{"compound": "Ga4CdSb4Se", "space_group": "R3m", "method": "HSE06", "net moment [μB/atom]": 0.00}
{"compound": "La3As2S", "space_group": "Immm", "method": "r2SCAN", "energy of formation [eV/atom]": -2.06}
{"compound": "Co2Si-type distrontium germanide", "method": "G0W0 from r2SCAN, with spin-orbit coupling where it matters, averaged at 300 K, over all directions", "mean hole mass by G0W0 [mₑ]": 0.55}
{"compound": "VBO4", "space_group": "I-4", "method": "G0W0 from r2SCAN, with spin-orbit coupling where it matters, averaged at 300 K, over all directions", "mean hole mass by G0W0 [mₑ]": 3.81}
{"compound": "Sr3LaMn2O8", "space_group": "Amm2", "method": "r2SCAN", "bulk modulus [GPa]": 144}
{"compound": "MgBa2Ge2O7", "space_group": "P-421m", "method": "HSE06", "highest vibration at Γ, without the longitudinal shift, in HSE06 [cm⁻¹]": 853, "strength of the strongest infrared line in HSE06 [km/mol per formula unit]": 1348, "strength per volume of all the infrared lines in HSE06 [km/mol per Å³]": 31.62, "share of the strongest infrared line in the strength of all, in HSE06 [%]": 22, "frequency of the strongest infrared line in HSE06 [cm⁻¹]": 319}
{"compound": "Ag2SiTe2Se", "space_group": "Cmc21", "method": "HSE06+D3", "net moment [μB/atom]": 0.00}
{"compound": "wurtzite-stannite MgCu2SiSe4", "system": "temperature: 600, carriers: holes, doping: 19", "method": "r2SCAN", "longitudinal modulus, as AMSET was given it [GPa]": 99}
{"compound": "terbium iron germanide TbFe2Ge2", "space_group": "I4/mmm", "method": "r2SCAN", "remark": "4f moments left out", "net moment [μB/atom]": 1.06, "experiment": "saturation moment per atom 1.7 μB (in a saturating field, along c, 2 K, SQUID magnetisation at 70 kOe)"}
{"compound": "As2TeS2", "space_group": "R-3m", "method": "HSE06", "calculated least direct gap [eV]": 1.01}
{"compound": "lanthanum yttrium germanide LaY2Ge4", "space_group": "Immm", "method": "r2SCAN", "energy of formation [eV/atom]": -0.87}
{"compound": "calcium zinc selenide CaZnSe2", "space_group": "Pmn21", "method": "HSE06", "calculated band gap [eV]": 2.56}
{"compound": "lithium nickel manganese oxide LiNiMnO4", "space_group": "Imma", "system": "temperature: 300", "method": "Boltzmann equation in the hybrid HSE06", "mean width of the phonons, as a share of their frequency, at 300 K by the Boltzmann equation in HSE06 [%]": 0.71, "share of the lattice thermal conductivity that is tunnelling between modes at 300 K by the Boltzmann equation in HSE06 [%]": 1.62}
{"compound": "Ta-Ru-Cu compound Ta3Ru4Cu", "space_group": "Pmmm", "system": "(011) face", "method": "r2SCAN", "surface energy [J/m2]": 2.74}
{"compound": "β-lithium beryllium silicate", "method": "r2SCAN", "density [g/cm³]": 2.72, "energy above competing phases [meV/atom]": -36, "cohesive energy [eV/atom]": 5.70, "experiment": "density 2.69 g/cm³ (liberite, from X-ray cell)"}
{"compound": "lanthanum scandium telluride LaSc3Te6", "space_group": "P21/m", "method": "r2SCAN+rVV10", "shear modulus [GPa]": 26, "Young's modulus [GPa]": 68}
{"compound": "titanium tin oxide TiSn2O6", "space_group": "P-421m", "method": "r2SCAN", "shear modulus [GPa]": 103, "Young's modulus [GPa]": 266}
{"compound": "hexagonal GaInO3", "method": "HSE06", "calculated band gap [eV]": 3.32, "experiment": "GaInO3 (β-Ga2O3 type, C2/m): band gap 3.3 eV (approximate)"}
{"compound": "Hf3AlC", "space_group": "Cmcm", "method": "r2SCAN+rVV10", "volume [Å³/atom]": 17.2}
{"compound": "adelite (CaMgAsO5H)", "method": "r2SCAN", "calculated least direct gap [eV]": 4.74}
{"compound": "LaCoN3", "space_group": "C2/m", "method": "r2SCAN", "energy of formation [eV/atom]": -0.61}
{"compound": "ScInS3", "space_group": "Cmc21", "method": "DD-RSH-CAM with spin-orbit coupling", "calculated band gap [eV]": 3.20}
{"compound": "SrCu3Ge4O12", "space_group": "Im-3", "method": "r2SCAN+U", "volume [Å³/atom]": 9.6}
{"compound": "magnesium hafnium nitride MgHf3N", "space_group": "Cmcm", "method": "r2SCAN", "energy of formation [eV/atom]": -0.74}